DFT results

According to DFT (PBEsol), antiperovskite K₃OI (at 6 gigapascals) has an electron effective mass of 0.31 electron masses.
According to DFT (PBEsol), trigonal Zn₂STe in P3m1 (at 2 gigapascals) (remark: doubtful: the gap is so narrow that the bands may be inverted) has an electron effective mass of 0.13 electron masses.
According to mBJ, MgZn2Se2Te in P3m1 has an electron effective mass of 0.23 electron masses.
According to DFT (PBEsol), trigonal CsAu₃Te₂ in P-3m1 has an electron effective mass of 0.26 electron masses.
According to DFT-LDA, cubic B₄P₃N in P-43m has an electron effective mass of 0.43 electron masses.
At the DFT (PBE) level, ZnO in F-43m (+2.4% uniaxial strain along [110], other dimensions held) shows an electron effective mass of 0.11 electron masses. In experiments on unstrained ZnO (wurtzite, P63mc), the electron mass is 0.28 m_e (isotropic).
At the DFT (PBEsol) level, zinc-blende ZnS (at 10 gigapascals) shows an electron effective mass of 0.19 electron masses. When ZnS (zincblende, F-43m) at ambient pressure is measured, the electron mass is 0.34 m_e (average mass at zone centre).
According to DFT (PBE), trigonal ScInAlN₃ in P3m1 has an electron effective mass of 0.54 electron masses.
At the DFT (PBE) level, cubic BAs in F-43m (+1.5% biaxial strain in the (001) plane) shows an electron effective mass of 0.31 electron masses.
According to DFT (PBEsol), cubic ZnTe in F-43m (at 0.5 gigapascals) has an electron effective mass of 0.09 electron masses. Experimentally, ZnTe (F-43m) at ambient pressure has an electron mass of 0.13 m_e.
At the r2SCAN meta-GGA level, tetragonal B₂NP in P-4m2 (biaxially strained by -1.5% in the (001) plane, cell otherwise fixed) (remark: doubtful) shows an electron effective mass of 0.31 electron masses.
At the PBE+D3(BJ)+SOC level, cubic BaSnO3 in Pm-3m (at 20 GPa) shows an electron effective mass of 0.20 electron masses. In the lab, BaSnO3 (cubic perovskite, Pm-3m) shows an electron mass of 0.36 m_e (film, 7.6e+20 carriers per cm³, degenerate n-type).
According to DFT (PBEsol), Al2PSb in P-4m2 (at 4 GPa) has an electron effective mass of 0.25 electron masses.
According to mBJ, cassiterite (SnO₂) (biaxially strained by +3% in the (001) plane, cell otherwise fixed) has an electron effective mass of 0.27 electron masses. Experimentally, unstrained SnO2 (P42/mnm) has an electron mass of 0.3 m_e (density-of-states).
At the DFT (PBE) level, zinc-blende SiGe ((001) biaxial strain, ε = -1.5%) shows an electron effective mass of 0.27 electron masses.
According to DFT (PBEsol), trigonal GaAl₂P₂As in P3m1 (in the InAl₂P₂As lattice) has an electron effective mass of 0.09 electron masses.
According to DFT-LDA, PbCl2 in Fm-3m has an electron effective mass of 0.43 electron masses.
At the r2SCAN+rVV10 level, GaAl2SbP2 in P3m1 (remark: doubtful: the gap is so narrow that the bands may be inverted) shows an electron effective mass of 0.14 electron masses.
At the PBEsol+D3(BJ) level, cubic BSb in F-43m shows an electron effective mass of 0.34 electron masses.
At the DFT-LDA level, trigonal BeCdZnTe₃ in P3m1 shows an electron effective mass of 0.11 electron masses.
At the DFT-LDA level, wurtzite BP shows an electron effective mass of 0.33 electron masses. In experiments on BP (zincblende, F-43m), the electron mass is 0.67 m_e (300 K).
According to DFT (PBEsol), TiO₂-II in Pbcn (remark: doubtful) has an electron effective mass of 1.95 electron masses. Experimentally, TiO2 (anatase, I41/amd) has an electron mass of 1 m_e (approximate).
According to DFT (PBEsol), 2H-AgCoO₂ (remark: doubtful: the gap is so narrow that the bands may be inverted) has an electron effective mass of 0.49 electron masses.
According to GLLB-SC, HgZnS2 in P3m1 has an electron effective mass of 0.12 electron masses.